Calculated properties

SbGaSe2Te [R3m] | PET-OMAD-S+D3(BJ) (machine-learned potential) | cell volume per atom 23.9 Å3/atom
ScRe$_{2}$SiC [Cmcm] | DFT-PBEsol | electronic DOS in a window of about ±0.2 eV centered on the Fermi energy 0.449 states/eV per atom
HfW$_{2}$TiO$_{8}$ [Cmm2], (001)-plane biaxial strain: +0.75% | DFT-PBE | longest Ti–neighbour distance in the first coordination sphere 2.151 Å | ε$_{⊥}$ (normal to the (001) plane) -0.785 %
Ge5Si9 [C2], -0.8% biaxial strain in the (001) plane | DFT-PBE | cell volume per atom 21.4 Å3/atom
TiCo$_{2}$Al [P4/mmm] | DFT-PBEsol (remark: without LO-TO splitting) | highest Γ-point phonon frequency 401 cm⁻¹
TaVO5 [P21/m], -3% uniaxial strain along [100] | DFT-r2SCAN | unit-cell parameter a 3.799 Å | unit-cell parameter b 3.735 Å | lattice constant c 12.46 Å | D$_{calc}$ 5.858 g/cm3 | ⟨d$_{NN}$⟩ 1.810 Å | minimum distance from Ta to its nearest neighbors 1.899 Å
CdTi$_{2}$SnO$_{6}$ [R3], under +3.6% shear between [0001] and [11$\bar{2}$0] | DFT (LDA) | calculated VBM–CBM gap 1.34 eV
Si$_{3}$C$_{2}$Ge [P3m1] | r2SCAN+rVV10 (remark: doubtful: it includes the strain energy of another functional's geometry) | formation enthalpy 0.14 eV atom⁻¹
SnZnO$_{2}$ [P4mm], under 1 GPa pressure | PBE+D3(BJ) | (V − V$_{0}$)/V$_{0}$ -4.102 %
Mg$_{2}$Cd$_{3}$SeTe$_{4}$ [Cm], +3% [010] uniaxial strain | PET-OMat-S (machine-learned potential) | cell volume per atom 34.3 Å3/atom
AuCrO$_{2}$ [C2/m] | rev-vdW-DF2 | net spin moment 0.00 Bohr magnetons per atom
MnFe$_{2}$Pd$_{3}$Ni$_{6}$ [Pm], +0.75% [001] uniaxial strain | DFT-PBEsol | cell volume per atom 11.9 Å3/atom
K$_{2}$Na$_{2}$OBr$_{2}$ [I4/mmm] | DFT (LDA) (remark: doubtful: it includes the strain energy of another functional's geometry) | formation enthalpy -1.61 eV atom⁻¹
Li$_{2}$CS$_{3}$ [C2/m] | DFT-PBE | calculated VBM–CBM gap 0.68 eV
NbMoCN [R3m], (0001) plane strained biaxially by -3%, remaining dimensions unchanged | DFT-r2SCAN | electronic DOS in a window of about ±0.2 eV centered on the Fermi energy 0.364 states/eV per atom | ⟨v$_{F}$⟩ 5.715 10⁵ m/s
RbKS$_{3}$ [Cmc2$_{1}$], +1.5% [001] uniaxial strain | GLLB-SC | calculated VBM–CBM gap 2.83 eV
AlB2-type TiB2 [P6/mmm], -3% biaxial strain in the (11-20) plane | SevenNet-0 (machine-learned potential) | cell volume per atom 8.3 Å3/atom [experimental value: unstrained TiB2 (P6/mmm): volume 8.55 Å³/atom (diffraction)]
BaSrHf2O6 [Amm2] | MACE-MPA-0 (machine-learned potential) | arithmetic mean of the Voigt and Reuss shear moduli 70.19 GPa | VRH-averaged elastic modulus E 176.4 GPa | polycrystalline Poisson's ratio ν (Hill average) 0.257 | longitudinal acoustic velocity (polycrystalline average) 5.254 km/s | polycrystalline shear wave velocity 3.006 km/s | Θ$_{D}$ (elastic) 407.8 K
LuInGa2O6 [R3], +1.6% biaxial strain in the (0001) plane | DFT-PBEsol | cell volume per atom 11.5 Å3/atom
ZrNb$_{3}$Mo$_{2}$N$_{6}$ [P3m1], (0001)-plane biaxial strain: -1.2% | PET-OMAD-S (machine-learned potential) | strain energy 5.501 meV atom⁻¹ | direction-averaged in-plane stress σ$_{ip}$ (positive for tension) -7.121 GPa
Pt4Pd [C2/m] | DFT (LDA) | electronic DOS in a window of about ±0.2 eV centered on the Fermi energy 1.818 states/eV per atom
Ga3InN4 [Cm] | DFT-PBEsol | harmonic mean of the directional hole effective masses 0.325 m0
IrCu [Cmmm] | DFT-PBE | D$_{calc}$ 15.51 g/cm3 | ⟨d$_{NN}$⟩ 2.594 Å | unit-cell parameter a 2.694 Å | unit-cell parameter b 4.586 Å | lattice constant c 4.434 Å | average of the 14 shortest interatomic distances from the Ir site 2.797 Å
Ga$_{4}$AlAs$_{5}$ [Imm2] | GFN1-xTB (tight binding) | cell volume per atom 23.5 Å3/atom